Simulation summary

Formula; Symmetry; Case; experimental value; Theory; Cell volume per atom [Å3/atom]
LuFe2Co2; I4/mmm; -; -; PBE; 14.7
Ca2CuZn2Sb3; P-3m1, trigonal; -; -; HSE06; 25.0
TaO2; I4/mcm, tetragonal; no spin; TaO2 (I41/a): volume = 11.31 Å³/atom (diffraction); PBE; 10.2
TlInS2; R-3m, rhombohedral; -; volume = 23.39 Å³/atom (diffraction); PBE; 24.9
Mg2Ru5Sn3; C2/m, monoclinic; -; -; r²SCAN; 15.8
HfGe2O6; P4_2/mnm, tetragonal; -; -; r²SCAN; 10.4
ScPtAl2; Cmcm, orthorhombic; -; -; r²SCAN; 17.3
Mn4Ni4PtCd; R-3m, rhombohedral; -; -; r²SCAN; 13.4
Na2AuSbS4; I-42m, tetragonal; -; -; r²SCAN; 26.3
SrCu2Te2; P-3m1; -; -; r²SCAN; 25.5
RbTlPbO2; P2_1/c, monoclinic; -; -; r²SCAN; 22.6
Li3Ba2Mg; P6_3/mmc, hexagonal; -; -; LDA; 30.6
C11b NbSi2; -; -; NbSi2 (P6222): volume = 14.60 Å³/atom (diffraction); r²SCAN; 14.7
SrNi5As3; Cmcm, orthorhombic; -; -; PBE; 15.3
BiNiO3; P2_1/c, monoclinic; -; -; r2SCAN+rVV10; 11.1
β-brass (CuZn); Pm-3m, cubic; -; volume = 12.77 Å³/atom (diffraction); r²SCAN; 12.4
ThTi2N4; P2_1/m, monoclinic; -; -; r²SCAN; 13.5
NaNiMnO4; R-3m, rhombohedral; -; -; r²SCAN; 10.2
LuTaN2; P63/mmc; -; -; r²SCAN; 11.6
LiMgAlF6; P312, trigonal; -; -; r²SCAN; 9.8
Ta2H; C2/m, monoclinic; -; -; r²SCAN; 12.7
ZnCoMoCl7; Cmc2_1, orthorhombic; -; -; PBE; 27.7
Cu6CdO8; Fm-3m; -; -; r²SCAN; 12.7
Ta3Ir4Pd; P4/mmm, tetragonal; -; -; r²SCAN; 15.4